Computed values

formula	symmetry	case	method	remark	result	measured
AlGa4N5	I-4m2, #119	pressurized to 2 GPa	PET-OMat-S+D3(BJ) (machine-learned potential)	-	mean lattice thermal conductivity at 300 K 119.0 W/(m K); lattice thermal conductivity across the c axis at 300 K 136.8 W/(m K); mean lattice thermal conductivity at 300 K with a single isotope of each element 134.6 W/(m K)	-
RuTa3	Fm-3m, #225	-	OFR2	doubtful: it includes the strain energy of another functional's geometry	energy relative to the P4/mmm structure 63.15 meV/atom	-
Sc2Ga2BN5	Imm2, #44	-	r2SCAN	-	mean electron effective mass 0.31 m_e	-
CsPH2	Imm2, #44	-	r2SCAN	-	mean electron effective mass 0.63 m_e	-
TiHf2S2Se4	C2/m, #12	-	rev-vdW-DF2	-	volume 23.2 Å³/atom	-
Sc2SbTe	R3m, #160	-	PBEsol	-	volume 24.7 Å³/atom	-
SnInAlSrO6	R3, #146	-	PBEsol	-	shear modulus (Hill average) 54.06 GPa; Young's modulus (Hill average) 137.8 GPa; highest zone-centre vibration of the computed cell 581.2 cm⁻¹; energy of mixing from SrIn2SnO6 and SrAl2SnO6 in the R-3 structure 21.51 meV/atom; Poisson's ratio (Hill average) 0.274; longitudinal speed of sound in a polycrystal 5.819 km/s	-
Nb3B4	Immm, #71	-	mBEEF	-	density of states within about 0.2 eV of the Fermi level 0.292 states/eV per atom	-
VMo4ZrN6	R3, #146	-	PBEsol	-	volume 9.9 Å³/atom	-
cubic tin dioxide	Pa-3, #205	shear strain of +1.5% between the [110] and [001] directions	HSE06	-	calculated band gap 2.65 eV	unstrained SnO2 (phase not stated): band gap 3.5 eV (before swift heavy ion irradiation)
Sc2GaAlN4	P4mm	-	PBEsol	-	shear modulus (Hill average) 155.5 GPa; Young's modulus (Hill average) 376.8 GPa; elastic constant C11 425.0 GPa; elastic constant C12 58.57 GPa; elastic constant C13 149.4 GPa	-
ZrSrN2	R-3m, #166	(0001) in-plane biaxial strain of +1.2%	r2SCAN0	-	calculated smallest direct gap 2.640 eV	-
Hg4STe3	R3m	-	Stillinger-Weber (force field)	-	bulk modulus 47 GPa	-
Zn2Pb4SeTe5	P3m1, #156	-	PET-OMat-S (machine-learned potential)	-	volume 32.0 Å³/atom	-
FeLiF4	Cmmm, #65	-0.8% [100] uniaxial strain	r2SCAN	-	highest zone-centre vibration of the computed cell 554.9 cm⁻¹; largest spin moment on one atom 4.111 μB; energy relative to the unstrained cell 0.383 meV/atom; uniaxial stress, positive in tension -1.450 GPa	-
SnPtLuLi	F-43m, #216	-	LDA	-	static dielectric constant 24.1	-
Nb2Rh2BiSb	P-4m2	-	HISS	-	volume 20.1 Å³/atom	-
CdCu2GeSeS3	P1, #1	-	PET-OMat-S (machine-learned potential)	-	formation energy -0.38 eV/atom	-
Mo3SnS7Te	P3m1	-	rVV10	-	bulk modulus 52 GPa	-
HfSi5C6	R3	-	PBEsol	-	formation energy -0.16 eV/atom	-
In4P2NSb	Pmm2	-	PET-OMAD-S (machine-learned potential)	-	volume 24.2 Å³/atom	-
N	C2/c	+2% uniaxial strain along [001]	vdW-DF-cx	-	calculated smallest direct gap 7.397 eV	N2 (Pa-3): optical gap 8.5 eV (film, 6 K, VUV absorption)
ThCdK2TeS3	Pm, #6	-	r2SCAN	-	static dielectric constant 11.9	-
InGa4PBi4	R3m, #160	lattice parameters set to InGa4PSb4 values	PET-OMat-S (machine-learned potential)	-	lowest optical phonon at the zone centre (negative if imaginary) 12.06 cm⁻¹	-
Au2Ca2SeTeF2	P4mm, #99	lattice parameters set to Ca2Ag2SeTeF2 values	r2SCAN	doubtful	mean electronic relative permittivity 7.373; long-wavelength refractive index (mean over directions) 2.715	-
RuLa2Ba	R3m, #160	-	r2SCAN	doubtful	mean Fermi velocity 2.812 10⁵ m/s	-
Cd2Mn3SSe4	R3m	on the lattice of Cd2Zn3SSe4	MACE-MPA-0 (machine-learned potential)	without LO-TO splitting	highest zone-center phonon frequency 293 cm-1	-
SnNbSc	P4/nmm, #129	lattice parameters set to ScNbGe values	r2SCAN	-	resistivity times mean free path, ρλ (along c) 13.29 10⁻¹⁶ Ω m²	-
Pt3KCsSe4	Fmm2, #42	-	SevenNet-l3i5 (machine-learned potential)	-	transverse speed of sound in a polycrystal 0.828 km/s; elastic Debye temperature 88.56 K	-
AlGa2P2As	I-4m2, #119	pressurized to 3 GPa	PBEsol	-	calculated smallest direct gap 1.428 eV	-
PtNi	P4/mmm, #123	lattice parameters set to RuPt values	AM05	-	lowest optical phonon at the zone centre (negative if imaginary) 118.8 cm⁻¹	-
Cr7Ge	Pm-3, #200	(001) in-plane biaxial strain of -1%	PET-OMat-S (machine-learned potential)	-	energy relative to the unstrained cell 3.335 meV/atom; mean in-plane stress, positive in tension -4.563 GPa	-